With DFT-PBEsol, we obtain for monoclinic Zn₃Cd₃STe₅ (No. 8) a lattice parameter a of 22.64 Å, a b-axis length of 4.322 Å, a lattice constant c of 7.173 Å, a calculated density of 5.695 g/cc, an average nearest-neighbor distance ⟨d_NN⟩ of 2.593 Å and a conventional unit cell angle β of 90.47 °.

With PET-OMat-S (machine-learned potential), we obtain for Fe2BiAsO6 (R3) a bulk modulus B of 57 GPa.

With PBE+D3, we obtain for rhombohedral BiSb₇Te₁₂ (No. 160) (+1% biaxial strain in the (0001) plane) a strain energy of 1.444 meV/atom and a mean in-plane normal stress in the tension-positive convention of 0.693 GPa.

Calculations on triclinic Fe₂SrP₄O₁₄ (No. 2) with rSCAN (remark: not the ground state; doubtful) yield a hole effective mass (harmonic mean over directions) of 1.660 m_e.

Calculations on Al4P3N (P-43m) with HSE06@PBE yield a calculated energy band gap of 1.30 eV.

Calculations on rhombohedral Ni₉Y₂Ho₂Ge₅ (No. 166) with DFT-PBE yield a formation energy per atom of -0.56 eV per atom.

Calculations on orthorhombic ordered VTa₀.₅Nb₀.₅O₄ (No. 71) with DFT-PBE yield a cell volume per atom of 11.2 Å^3/atom.

Calculations on tetragonal Ni₆PdMn (No. 123) with vdW-DF-C09 (remark: doubtful: it includes the strain energy of another functional's geometry) yield a formation energy per atom of 0.01 eV per atom.

With RPBE, we obtain for KCu2Se2 (I4/mmm) (at 1.5 GPa) a cell volume per atom of 22.2 Å^3/atom. Experiment gives KCu2Se2 (Fmmm) at ambient pressure a volume of 21.91 Å³/atom (diffraction).

With PET-OMat-S+D3(BJ) (machine-learned potential), we obtain for orthorhombic PtHfSi (No. 62) (-3% uniaxial strain along [001]) a cell volume per atom of 15.5 Å^3/atom. In experiments on unstrained PtHfSi (Pnma), the volume is 15.91 Å³/atom (diffraction).

With MACE-MPA-0 (machine-learned potential), we obtain for tetragonal Ni₃Ag₃Mn₂ (No. 115) a formation energy per atom of 0.17 eV per atom.

Calculations on Co21In2Ge6 (Fm-3m) with DFT-PBE yield a formation energy per atom of 0.15 eV per atom.

With revTPSS, we obtain for tetragonal ordered Sn₀.₅Si₀.₅O₂ (No. 88) a cell volume per atom of 9.8 Å^3/atom.

Calculations on orthorhombic GaPO₄ (No. 62) with rSCAN yield an average electron effective mass of 0.43 m_e.

With DFT-PBEsol, we obtain for cubic AlN (No. 216) (-2% biaxial strain in the (111) plane) a calculated energy band gap of 3.09 eV. In experiments on unstrained AlN (zincblende, F-43m), the band gap is 5.34 eV.

With DFT-PBEsol, we obtain for orthorhombic ZrSiO₄ (No. 36) a formation energy per atom of -3.06 eV per atom. Experiment gives ZrSiO4 (phase not stated) a formation enthalpy of -3.5125 eV/atom (298 K).

Calculations on monoclinic ordered Hf₀.₅Zr₀.₂₅Ti₀.₂₅O₂ (No. 6) (+3% biaxial strain in the (001) plane) with DFT-PBEsol yield a lattice parameter a of 5.876 Å, a b-axis length of 3.497 Å, a lattice constant c of 7.076 Å, a calculated density of 7.633 g/cc, an average nearest-neighbor distance ⟨d_NN⟩ of 2.007 Å and a shortest Hf nearest-neighbour distance of 2.035 Å.

Calculations on rhombohedral Sn₃VS₇Te (No. 160) with DFT-PBE yield a calculated energy band gap of 0.00 eV.

With DFT-PBE, we obtain for cubic ordered BaZr₀.₅Ti₀.₅O₃ (No. 225) (at 10 GPa) a calculated smallest valence-to-conduction band gap at the same k-point of 2.474 eV.

With rev-vdW-DF2, we obtain for rhombohedral ordered In₀.₅Ga₀.₅S₀.₅Se₀.₅ (No. 160) a formation energy per atom of -0.56 eV per atom.

Calculations on In2GaAlN4 (P3m1) (-1% biaxial strain in the (0001) plane) with DFT-PBEsol yield a lattice parameter a of 3.301 Å, a lattice constant c of 11.00 Å, a calculated density of 6.117 g/cc, an average nearest-neighbor distance ⟨d_NN⟩ of 1.988 Å, a shortest In nearest-neighbour distance of 2.091 Å and a d_max from In to its first coordination shell of 2.170 Å.

With LAK, we obtain for Heusler Co₂MnSi (No. 225) a magnetic moment per atom of 1.25 μB per atom. As measured, it has a saturation moment per atom of 1.268 μB (L2_1 full Heusler, 4 K, neutron diffraction).

Calculations on cubic HfSrO₃ (at 8 GPa) with WC (remark: doubtful) yield a hole effective mass (harmonic mean over directions) of 1.253 m_e.

With DFT-PBE, we obtain for tetragonal Ge₃C (No. 115) (-1% uniaxial strain along [100]) a mean density of states in a window of roughly ±0.2 eV centred on E_F of 0.125 states/eV per atom, a strain energy of 0.630 meV/atom and a uniaxial stress σ (positive in tension) of -1.151 GPa.

Calculations on cubic PbTiBa₂O₆ (No. 225) with WC yield an average electron effective mass of 0.36 m_e.

Calculations on orthorhombic Ga₂Mo₂HfSc (No. 38) (+3% uniaxial strain along [010]) with PET-OMAD-S (machine-learned potential) yield a strain energy of 7.322 meV/atom and a uniaxial stress σ (positive in tension) of 4.534 GPa.

Calculations on RuIrCu6Al8 (Cmmm) (+1% uniaxial strain along [100]) with DFT-PBE yield a lattice parameter a of 6.071 Å, a b-axis length of 22.93 Å, a lattice constant c of 3.100 Å, a calculated density of 6.852 g/cc, an average nearest-neighbor distance ⟨d_NN⟩ of 2.582 Å and a shortest Cu nearest-neighbour distance of 2.575 Å.

Calculations on monoclinic VTaS₅ (No. 6) with DFT (LDA) yield a mean density of states in a window of roughly ±0.2 eV centred on E_F of 0.506 states/eV per atom.

With WC, we obtain for cubic PbP (No. 225) (at 4 GPa) a mean density of states in a window of roughly ±0.2 eV centred on E_F of 0.341 states/eV per atom and an average Fermi velocity of 13.69 10⁵ m/s.

Calculations on hexagonal ordered W₀.₅Mo₀.₅NCl (No. 187) (at 5 GPa) with DFT-PBE yield a mean density of states in a window of roughly ±0.2 eV centred on E_F of 0.670 states/eV per atom.

With r²SCAN+D3(BJ), we obtain for rhombohedral ordered Hg₀.₆Zn₀.₄Se₀.₄Te₀.₆ (No. 160) (remark: doubtful: it includes the strain energy of another functional's geometry) a formation energy per atom of -0.32 eV per atom.

With DFT-r2SCAN, we obtain for a sheet of SnO (-1.5% uniaxial strain along a shortest lattice vector) an electron affinity (EA) of 2.36 eV.